We ran r²SCAN on a Ti_Sc center in hexagonal Al3ScC3 (space group #194) (1 in 6) and found that its a-axis length is 3.336 Å, its unit-cell edge length c is 16.64 Å, its average distance from the impurity site to the 6 nearest atoms is 2.378 Å and its change in average atomic volume is -1.037 %. When monoclinic Nb9Te16Se2 (space group #8) (far pair) is calculated with r²SCAN, the a-axis length is 15.02 Å, the b-axis length is 11.00 Å, the unit-cell edge length c is 9.557 Å and the minimum Se–Se separation is 5.408 Å. We ran GAM on a Ti_Al center (site 4 of 5) in rhombohedral Al5In3P8 (space group #160) (1 in 20) and found that its total spin moment m_s of the cell is 1 μ_B and its largest atomic spin magnetic moment is 0.867 μ_B. When cubic Fe3MgC (space group #221) is calculated with vdW-DF-C09, the electronic DOS in a window of about ±0.4 eV centered on the Fermi energy is 0.858 states/eV per atom, the DOS spin polarization near E_F is -50.41 % and the largest atomic spin magnetic moment is 1.381 μ_B. When orthorhombic Ni3PdB2(110) surface (space group #42) (3.7 Å film) is calculated with HSE, the workfunction is 4.72 eV. We ran r2SCAN+D3(BJ) on monoclinic ReMoS4 (space group #6) and found that its E_f is -0.78 eV atom⁻¹. When the (100) surface of Sr3Au2In7 (space group C2/m) (5.0 Å film) is calculated with GGA-PBEsol, the electronic DOS in a window of about ±0.2 eV centered on the Fermi energy is 0.665 states/eV per atom. When monoclinic AlGaSTe2 (space group #9) is calculated with GGA-PBEsol, the E_f is -0.49 eV atom⁻¹. We ran r2SCAN+rVV10 on monoclinic GaAlTe2 (space group #8) and found that its hole effective mass (harmonic mean over directions) is 0.297 m_e. When a V_As⁰ center (next to 4 Ga) in monoclinic Ga3InN2As2 (space group #6) (32-atom cell) is calculated with r2SCAN+SOC, the electronic DOS in a window of about ±0.4 eV centered on the Fermi energy is 0.088 states/eV per atom. When a vanadium-for-hafnium substitution (4-fold site) in monoclinic Ti6Hf2C5 (space group #8) (1 in 4) is calculated with optB88-vdW, the electronic DOS in a window of about ±0.4 eV centered on the Fermi energy is 0.505 states/eV per atom. We ran rev-vdW-DF2 on Li2IrBr5Cl (space group P1) and found that its electronic DOS in a window of about ±0.4 eV centered on the Fermi energy is 0.660 states/eV per atom and its energy relative to the composition-weighted average of Li2IrCl6 and Li2IrBr6 in their R-3 forms is 0.774 meV atom⁻¹. When tetragonal CuNb2Ti(110) surface (space group #99) (4.6 Å film) is calculated with GGA-PBEsol, the γ_surf is 2.15 J/m². When monoclinic Zn4CaSr3O8 (space group #6) is calculated with r²SCAN, the mass density is 5.353 g/cm^3, the mean nearest-neighbour (NN) spacing is 2.104 Å, the a-axis length is 5.796 Å, the b-axis length is 3.305 Å, the unit-cell edge length c is 11.21 Å and the ∠(a, c) of the conventional cell is 90.91 deg. We ran GGA-PBEsol on orthorhombic Co2TaB4(010) surface (space group #71) (7.8 Å film) and found that its electronic DOS in a window of about ±0.2 eV centered on the Fermi energy is 0.491 states/eV per atom. When lithium azide (LiN3) (space group C2/m) is calculated with HSE, the a-axis length is 5.615 Å, the b-axis length is 3.342 Å, the unit-cell edge length c is 4.908 Å, the mass density is 1.843 g/cm^3, the mean nearest-neighbour (NN) spacing is 1.422 Å and the ∠(a, c) of the conventional cell is 106.8 deg. When it is measured, a = 5.627, b = 3.319, c = 4.979 Å (on the paper's own axes) and the density is 1.84 g/cm³ (monoclinic). We ran GGA-PBEsol on a vanadium-for-molybdenum substitution in a sheet of MoWS4 (1 in 6) (remark: doubtful) and found that its workfunction is 5.88 eV. We ran r2SCAN+D3(BJ) on an In_B center (site 3 of 3) in orthorhombic AlBN2 (space group #44) (25% In) and found that its a-axis length is 2.794 Å, its b-axis length is 22.08 Å, its unit-cell edge length c is 4.951 Å, its average distance from the impurity site to the 3 nearest atoms is 2.078 Å and its change in average atomic volume is -0.542 %. When hexagonal YHBrI (space group #187) is calculated with HSE06+D3(BJ), the computed largest spacing between adjacent energy levels near the Fermi level is 3.915 eV and the computed gap between the highest occupied and lowest unoccupied levels is 3.915 eV. We ran SevenNet-l3i5 (machine-learned potential) on cubic Cs6TeSO8F2 (space group #216) and found that its θ_D^el is 176.4 K. When the (100) surface of Mg2Zn2Al (space group P4/mbm) (6.6 Å film) is calculated with DFT-LDA (remark: doubtful), the electronic DOS in a window of about ±0.2 eV centered on the Fermi energy is 0.464 states/eV per atom. When B substituting for Cu in stannite Cu2ZnGeS4 (space group I-42m) (1 in 8) is calculated with r²SCAN, the a-axis length is 5.297 Å, the unit-cell edge length c is 10.58 Å, the average distance from the impurity site to the 4 nearest atoms is 1.979 Å and the change in average atomic volume is 0.241 %. When Sn substituting for Mg in Ca4MgIn3 (space group R-3m) (1 in 4) is calculated with GGA-PBEsol, the electronic DOS in a window of about ±0.4 eV centered on the Fermi energy is 0.492 states/eV per atom. We ran r²SCAN on ferroelectric orthorhombic zirconia and found that its a-axis length is 5.287 Å, its b-axis length is 5.073 Å and its unit-cell edge length c is 5.097 Å. As measured, ZrO2 (Pca21) has a = 5.26, b = 5.068, c = 5.077 Å (diffraction, on the paper's own axes).